Calculated properties

Calculations on YZrIr₂Al [I-4m2, #119] with HSE06 hybrid DFT yield an energy of formation of -0.96 eV per atom. Calculations on Li2MgCdN2 [R3m] with PET-OMat-S (machine-learned potential) yield an elastic constant C44 of 76.73 GPa, a Poisson's ratio (Hill average) of 0.262, a longitudinal speed of sound in a polycrystal of 6.224 km/s, a transverse speed of sound in a polycrystal of 3.534 km/s and an elastic Debye temperature of 515.2 K. With r2SCAN meta-GGA, we obtain for SnPbGe₂Si₈ [P1, #1] a volume of 22.9 Å³ per atom. Calculations on InGaAl2N4 [Amm2] with HSE06 hybrid DFT yield a calculated smallest direct gap of 2.899 eV. With vdW-DF3-opt1, we obtain for VAu [P2/m, #10] (remark: doubtful: the cells may differ in a second way, such as a distortion that only some of them made, so their differences needn't come from the stated change) a density of states within about 0.4 eV of the Fermi level of 1.103 states/eV per atom. With GGA-PBEsol, we obtain for Cu₂HgSnSTe₂Se [Cm, #8] a density of states within about 0.2 eV of the Fermi level of 0.108 states/eV per atom, a shear modulus (Hill average) of 19.95 GPa, a Young's modulus (Hill average) of 53.70 GPa, a Poisson's ratio (Hill average) of 0.346, a longitudinal speed of sound in a polycrystal of 3.599 km/s and a transverse speed of sound in a polycrystal of 1.748 km/s. Calculations on LaPtGe₂Sn [I4mm, #107] with OFR2 yield an energy of formation of -0.72 eV per atom. Calculations on cubic trivanadium silicide (-0.8% uniaxial strain along [111]) with MACE-MPA-0 (machine-learned potential) yield a lowest optical phonon at the zone centre (negative if imaginary) of 129.7 cm⁻¹. With r2SCAN+rVV10, we obtain for SrPbHg₂O₂S₂ [P3m1, #156] a mean electron mass of 0.29 electron masses. With optPBE-vdW, we obtain for MgScTi [P3m1, #156] an energy of formation of 0.08 eV per atom. With GGA-PBEsol, we obtain for NiCo2GeSi2 [P4mm] an energy of formation of -0.38 eV per atom. Calculations on Ga₇P₃As₃Sb [R3m, #160] with HSE06 hybrid DFT yield a calculated band gap of 0.60 eV. With PBEsol+SOC, we obtain for RbIrF6 [R-3m] a calculated band gap of 0.36 eV. With HSE12s, we obtain for HfV₃P₂ [I4mm, #107] a calculated band gap of 0.00 eV. Calculations on RbKBr₂ [R-3m, #166] with GGA-PBEsol yield a lowest optical phonon at the zone centre (negative if imaginary) of 67.34 cm⁻¹, a mean electronic relative permittivity of 2.603, a long-wavelength refractive index (mean over directions) of 1.613 and a birefringence (extraordinary less ordinary index) of 0.002. With r2SCAN+D3(BJ), we obtain for Hf₃SnSe₆Te₂ [P2/m, #10] a density of states within about 0.4 eV of the Fermi level of 0.149 states/eV per atom. Calculations on In₃Se₂S₂ [C2/m, #12] (-1.5% biaxial strain in the (001) plane) with PET-OMat-S (machine-learned potential) yield a volume of 24.4 Å³ per atom. With r2SCAN meta-GGA, we obtain for chalcopyrite NaPN₂ [I-42d, #122] a volume of 10.7 Å³ per atom. In the lab, it shows a volume of 10.78 Å³/atom (diffraction). Calculations on AlGa₃O₄ [C2, #5] with DFT-LDA (remark: doubtful) yield a hole mass (harmonic mean over directions) of 0.718 m_e. With GGA-PBEsol, we obtain for KBaSb [F-43m, #216] a mean electronic relative permittivity of 6.248, a long-wavelength refractive index (mean over directions) of 2.500 and a birefringence (extraordinary less ordinary index) of 0.000. Calculations on BaZrO3 [I4/mcm] (+3% shear strain between [110] and [001]) with r2SCAN+D3(BJ)-ATM yield a static permittivity of 48.6. As measured, unstrained BaZrO3 (cubic perovskite, Pm-3m) has a static permittivity of 36 (ceramic, 300 K, dielectric spectroscopy). Calculations on La₃YPSbBi₂ [Pm, #6] with r2SCAN+D3(BJ) yield a density of states within about 0.4 eV of the Fermi level of 0.155 states/eV per atom and an energy of mixing from La4PSbBi2 and Y4PSbBi2 in the P2/m structure of 5.663 meV/atom. With r2SCAN meta-GGA, we obtain for W2AlC [P63/mmc] (-2.25% biaxial strain in the (10-10) plane, other dimensions held) a mean distance to the nearest neighbour of 2.254 Å, a shortest distance from Al to its first shell of neighbours of 2.704 Å and a longest distance from Al to its first shell of neighbours of 2.966 Å. Calculations on InGa₃PBi₃ [Pmm2, #25] with SCAN yield a density of states within about 0.2 eV of the Fermi level of 0.133 states/eV per atom.